Simulation summary

According to a photovoltaic cell's simulation (drift-diffusion, with HSE06's gap and AMSET on r2SCAN's bands), CdGeN2 (I-42d, no. 122) (light: 520, lifetime: 1, gap: HSE06, bands: semilocal) has a monochromatic cell efficiency η at 520 nm of 54.6 %, an open-circuit voltage (VOC) at a laser wavelength of 520 nm of 1.58 V, a Jsc/Pin (520 nm laser) of 412 mA/W and a FF under 520 nm laser irradiation of 84 %.
According to r2SCAN+rVV10, intermetallic V3Tc3MnRu (P4mm, no. 99) has a volume of 13.5 Å^3/atom.
According to r2SCAN, LaTiVN4 (lanthanum titanium vanadium nitride) (Pna21, no. 33) has a net spin moment of 0.00 μB/atom.
According to r2SCAN+rVV10, Ge3Ir2Te3 (R-3) has an E_form of -0.39 eV atom⁻¹.
According to r2SCAN+U, V2WO6 (P42/mnm) has a largest site-resolved magnetic moment of 1.51 μ_B, a spontaneous magnetization of 0.00 T and a lowest energy among non-FM spin configurations, referenced to FM of -20 meV per magnetic atom. Experiment gives it an ordered moment of 0.9 μB (for V, neutron powder diffraction).
According to r2SCAN+U, CuCo3O4 (copper cobalt oxide) (P-3m1, no. 164) has a volume of 10.4 Å^3/atom.
According to r2SCAN+rVV10, Hf3P4 (hafnium phosphide) (Cmmm, no. 65) has a net spin moment of 0.00 μB/atom.
According to r2SCAN, intermetallic La3Zr5Ta2 (P4/mmm, no. 123) has a volume of 25.7 Å^3/atom.
According to HSE06, KAg3Se2 (potassium silver selenide) (C2/m, no. 12) has a calculated band gap Eg of 0.74 eV. Measurements on KAg3Se2 (C2/m) find a band gap of 1.0 eV (powder, UV-vis spectroscopy).
According to r2SCAN, intermetallic MgNb (P4/nmm, no. 129) has a theoretical density of 4.84 g/cm^3, an energy relative to the most stable decomposition products of 66 meV/atom, an E_coh of 4.01 eV atom⁻¹ and a density of states at the Fermi level of 0.72 per eV per atom.
At the r2SCAN level, CoMnO2(BO3) (P21/c) shows a theoretical density of 5.08 g/cm^3, an energy relative to the most stable decomposition products of 44 meV/atom and an E_coh of 5.46 eV atom⁻¹.
At the HSE06 level, Ti2Al2YLuSr2O12 (P1, no. 1) shows a calculated band gap Eg of 4.91 eV.
According to r2SCAN, AlRuO3 (aluminum ruthenium oxide) (P-1, no. 2) has a largest site-resolved magnetic moment of 0.69 μ_B, a spontaneous magnetization of 0.00 T and a lowest energy among non-FM spin configurations, referenced to FM of -1 meV per magnetic atom.
At the r2SCAN+rVV10 level, SbBSeS3 (Pbca, no. 61) shows a net spin moment of 0.00 μB/atom.
At the HSE06 level, ordered Mg0.25Zn0.75O (I4/mmm, no. 139) shows a calculated band gap Eg of 3.16 eV. When Mg0.25Zn0.75O (alloy, P63mc) is measured, the band gap is 3.83 eV (film, optical absorption).
At the r2SCAN+U level, Mn2MoO6 (Pnma) shows a volume of 11.2 Å^3/atom.
At the r2SCAN+rVV10 level, Rb2GeO2S (C2/c) shows a volume of 19.8 Å^3/atom.
According to r2SCAN, VRu2GaSr2O10 (P1, no. 1) has a largest site-resolved magnetic moment of 0.83 μ_B, a spontaneous magnetization of 0.00 T and a lowest energy among non-FM spin configurations, referenced to FM of -148.2 meV per magnetic atom.
At the r2SCAN level, YPtB (yttrium platinum boride) (Pbca, no. 61) shows a theoretical density of 9.17 g/cm^3, an E_coh of 6.15 eV atom⁻¹ and a density of states at the Fermi level of 0.284 per eV per atom.
At the r2SCAN level, RuCrSrBaO6 (P63mc, no. 186) shows a volume of 12.9 Å^3/atom.
According to r2SCAN, SrZnTe2 (strontium zinc telluride) (P3m1, no. 156) has a volume of 34.0 Å^3/atom.
At the r2SCAN+U level, FeLiGeO4 (Pc, no. 7) shows a theoretical density of 3.65 g/cm^3 and an energy relative to the most stable decomposition products of 60 meV/atom.
According to r2SCAN+rVV10, ordered Hg0.6Cd0.4Te (I-4m2, no. 119) (remark: without spin-orbit coupling) has a calculated band gap Eg of 0.12 eV.
According to r2SCAN, Cu3MoO3 (copper molybdenum oxide) (P21/m, no. 11) has a net spin moment of 0.00 μB/atom.